Calculated properties

1. Cu$_{3}$VS$_{2}$Te$_{2}$ in Cmm2, No. 35: mBEEF volume 22.7 Å³/atom
2. Nb$_{2}$Mo$_{3}$ in R$\bar{3}$m, No. 166, at 2 gigapascals: TM volume 16.3 Å³/atom
3. Y3Ru2Ga in P4/mmm: r²SCAN volume 20.7 Å³/atom
4. CsO4Br in F-43m: LDA volume 19.2 Å³/atom; vs expt.: CsO4Br (I41/amd): volume = 20.42 Å³/atom (diffraction)
5. RuGe in Pm$\bar{3}$m, No. 221: LDA volume 13.2 Å³/atom
6. TiGeO$_{4}$ in I4$_{1}$/a, No. 88: r2SCAN+rVV10+SOC volume 9.4 Å³/atom
7. hexagonal lithium peroxide: SevenNet-l3i5 (machine-learned potential) volume 8.4 Å³/atom; vs expt.: volume = 8.37 Å³/atom (diffraction)
8. Hf$_{2}$GaN in P6$_{3}$/mmc, No. 194, +1% uniaxial strain parallel to [1$\bar{1}$00]: PET-OMat-S (machine-learned potential) volume 15.6 Å³/atom
9. InGa$_{6}$P$_{5}$As$_{2}$ in R3m, No. 160, -2.25% uniaxial strain parallel to [11$\bar{2}$0]: GFN1-xTB (tight binding) volume 22.9 Å³/atom
10. Cd$_{3}$ZnSTe$_{3}$ in R3m, No. 160: r2SCAN+D3(BJ) volume 30.4 Å³/atom
11. YOs$_{2}$P$_{2}$ in I4/mmm, No. 139: HSE12s volume 15.5 Å³/atom
12. Al$_{4}$Sb$_{3}$As in P$\bar{4}$3m, No. 215: r²SCAN volume 27.7 Å³/atom